DFT results

C<sub>3</sub>H<sub>6</sub>N<sub>2</sub>S [P2<sub>1</sub>/c, No. 14], at p = 2 GPa by r2SCAN+D3(BJ) → lowest ω<sub>opt</sub>(Γ) (< 0 if imaginary) 14.63 cm^-1
Rb<sub>4</sub>KNaSb<sub>2</sub> [P-6m2, No. 187] by HSE06 → computed direct gap E<sub>g</sub>,dir 0.763 eV
Sn<sub>3</sub>S<sub>2</sub>Te<sub>4</sub> [P3m1, No. 156] by SevenNet-l3i5 (machine-learned potential) (remark: doubtful: it includes the strain energy of another functional's geometry) → heat of formation -0.14 eV atom⁻¹
2H-MoTe<sub>2</sub> [P6<sub>3</sub>/mmc, No. 194], biaxial ε<sub>∥</sub> = +1.5%, (11-20) plane by HSE06 → computed direct gap E<sub>g</sub>,dir 1.360 eV [measured: unstrained MoTe2 (P63/mmc): smallest direct gap = 1.06 eV (spectroscopic ellipsometry)]
SrAuS₂ [R-3m] by PBEsol → near-Fermi-level density of states (DOS, window half-width ≈ 0.2 eV) 1.133 states/eV per atom, ⟨v<sub>F</sub>⟩ 1.944 10⁵ m/s, C11 34.58 GPa, C12 24.55 GPa, C13 32.18 GPa, C33 51.54 GPa
Y<sub>2</sub>Rh<sub>4</sub>In<sub>3</sub> [P-3m1, No. 164] by AM05 → near-Fermi-level density of states (DOS, window half-width ≈ 0.2 eV) 0.295 states/eV per atom
VRh<sub>2</sub> [I4/mmm, No. 139] by MACE-MPA-0 (machine-learned potential) → heat of formation -0.32 eV atom⁻¹
Mg2Hf2SnO8 [C2/m] by GW (G0W0 from r2SCAN) → computed bandgap energy 5.90 eV
TiCo7 [Fm-3m], -1.5% biaxial strain in the (001) plane by SevenNet-0 (machine-learned potential) → E<sub>strained</sub> − E<sub>unstrained</sub> 2.876 meV per atom, average in-plane normal stress (+ tensile, − compressive) -2.904 GPa
Re<sub>3</sub>Si [Pm-3n, No. 223] by MACE-MPA-0 (machine-learned potential) → heat of formation 0.26 eV atom⁻¹ [measured: Re3Si (phase not stated): formation enthalpy = -12.6 kcal/mol (298 K)]
L21 MnCo<sub>2</sub>Sn by LDA → net magnetization 1.26 Bohr magnetons per atom [measured: saturation moment per atom = 1.27 μB]
Be2Ge2P3Sb [C2], on the lattice of Be2Ge2P3As by HSE06 → computed bandgap energy 0.92 eV
Ni3In2Se2 [R-3m], +1% biaxial strain in the (0001) plane by r2SCAN → atomic volume 17.4 Å3/atom
CuOF [C2/m, No. 12] by HSE06+D3(BJ) → computed bandgap energy 0.00 eV
Mn<sub>6</sub>Pd<sub>5</sub>Ni [Immm, No. 71] by r2SCAN (remark: not the ground state) → crystal density 8.705 g/cm³, mean nearest-neighbor separation 2.640 Å, cell parameter a 4.251 Å, cell parameter along the b axis 6.486 Å, c-axis lattice parameter 12.74 Å, average distance from the Mn site to its 12 nearest neighbors 2.783 Å
TiSn<sub>2</sub>S<sub>2</sub>Te<sub>2</sub>Se<sub>2</sub> [C2/m, No. 12], biaxial ε<sub>∥</sub> = -2%, (100) plane by r2SCAN+D3(BJ) → cell parameter a 14.45 Å, cell parameter along the b axis 3.627 Å, c-axis lattice parameter 9.292 Å, crystal density 5.395 g/cm³, mean nearest-neighbor separation 2.605 Å, shortest center-to-vertex distance in the Se coordination polyhedron 2.578 Å